DFT results

compound  symmetry  case  observed  method  remark  ω_max(Γ) [cm-1]
Sn2SeTe  P4/mmm  on the lattice of Ge2SeTe  -  MACE-MPA-0 (machine-learned potential)  without LO-TO splitting  170
YSc2InN4  P2/m  +1% uniaxial strain along [001]  -  DFT (PBE)  without LO-TO splitting  591
GeHgTe2  R-3m, No. 166  -  -  PET-MAD-S 1.6 (machine-learned potential)  without LO-TO splitting  149
trigonal Te  -  -  highest zone-centre phonon 144 cm⁻¹ (crystalline tellurium (helical chains), Raman spectroscopy)  PBE+D3(BJ)  without LO-TO splitting  126